{"formula": "calcite-type ScBO3", "sg": "R-3c", "xc": "r2SCAN+U", "volume [Å^3/atom]": 10.0, "experiment": "volume 9.93 Å³/atom (diffraction)"}
{"formula": "PbThV2O8", "sg": "I-4m2", "xc": "r2SCAN meta-GGA", "volume [Å^3/atom]": 15.1}
{"formula": "La5Ir2Pt2", "sg": "Cmce", "xc": "r2SCAN meta-GGA", "volume [Å^3/atom]": 26.0}
{"formula": "Bi3AsTe3", "sg": "P21/m", "xc": "r2SCAN+rVV10", "volume [Å^3/atom]": 33.4}
{"formula": "orthorhombic TaHfB₂", "sg": "Amm2", "xc": "r2SCAN+rVV10", "volume [Å^3/atom]": 11.9}
{"formula": "Cu16Fe9Si7Se32", "sg": "C2", "xc": "r2SCAN meta-GGA", "volume [Å^3/atom]": 21.1}
{"formula": "orthorhombic In₄Au₃Cs", "sg": "Pnma", "case": "ISPIN = 1", "xc": "r2SCAN meta-GGA", "volume [Å^3/atom]": 29.7}
{"formula": "orthorhombic PbZr₃O", "sg": "Cmcm", "xc": "r2SCAN meta-GGA", "volume [Å^3/atom]": 18.7}
{"formula": "SmThPo6", "sg": "Amm2", "xc": "r2SCAN+D4", "volume [Å^3/atom]": 34.7}
{"formula": "AuSb15Si16Te48", "sg": "P1", "xc": "r2SCAN+rVV10", "volume [Å^3/atom]": 32.2}
{"formula": "tetragonal Au₂YSi₂", "sg": "I4/mmm", "xc": "DFT-LDA", "volume [Å^3/atom]": 17.6}
{"formula": "monoclinic AgSb₂S₃Cl", "sg": "P2₁/m", "xc": "r2SCAN meta-GGA", "volume [Å^3/atom]": 23.0}